Simulation summary

1. KMgPCl6 (P312), +3.6% biaxial strain in the (10-10) plane, other dimensions held: PBEsol energy relative to the unstrained cell 7.881 meV/atom, mean in-plane stress, positive in tension 1.177 GPa
2. Ti3Mo2Pd (No. 123): HSE06 theoretical band gap 0.00 eV
3. Au3Cu (No. 221), -1% biaxial strain parallel to (110): mBEEF theoretical band gap 0.00 eV; vs experiment: unstrained Au3Cu (ordered L1_2, Pm-3m): band gap 0 eV (metallic, no gap)
4. RhBiS (No. 198): PBEsol formation energy -0.48 eV per atom
5. Y3AsS2 (No. 164): r²SCAN lattice constant a 3.992 Å, lattice constant c 9.697 Å, density 5.036 g/cm³, mean distance to the nearest neighbour 2.806 Å, mean distance from As to its 6 nearest neighbours 2.838 Å
6. RbSrCO3F (No. 187): r²SCAN volume 16.7 Å³ per atom; vs experiment: volume 16.65 Å³/atom (293 K, diffraction)
7. Sr2AgAuO4 (C2/m), +0.5% biaxial strain in the (100) plane: PBEsol volume 15.4 Å³ per atom
8. Ga3PSb2 (No. 119): PBEsol volume 25.5 Å³ per atom
9. HfNiCuIn (F-43m): PET-OMat-S (machine-learned potential) volume 15.8 Å³ per atom
10. ordered K0.5Na0.5BaBr3 (No. 146), +1.5% biaxial strain parallel to (0001): optPBE-vdW energy relative to the unstrained cell 1.097 meV/atom, mean in-plane stress, positive in tension 0.306 GPa
11. ordered MgLaLiSi1.5Ge0.5 (No. 5): HISS theoretical band gap 0.00 eV
12. ordered Ba0.5Sr0.5CaOTe (No. 156): r²SCAN+D3(BJ) static dielectric constant 11.0
13. MoTi2Al (No. 225): HSE06 (remark: doubtful: it includes the strain energy of another functional's geometry) formation energy -0.36 eV per atom
14. PbZrO3 (No. 8): SevenNet-0 (machine-learned potential) volume 15.1 Å³ per atom; vs experiment: PbZrO3 (Pbam): volume 14.25 Å³/atom (300 K, diffraction)
15. Mo2C (No. 164): HSE06 density of states within about 0.2 eV of the Fermi level 0.374 states/eV per atom, mean Fermi velocity 7.840 10⁵ m/s
16. ordered Mg0.4Zn0.6S0.2Se0.8 (No. 160): vdW-DF2 hole mass (harmonic mean over directions) 0.322 m_e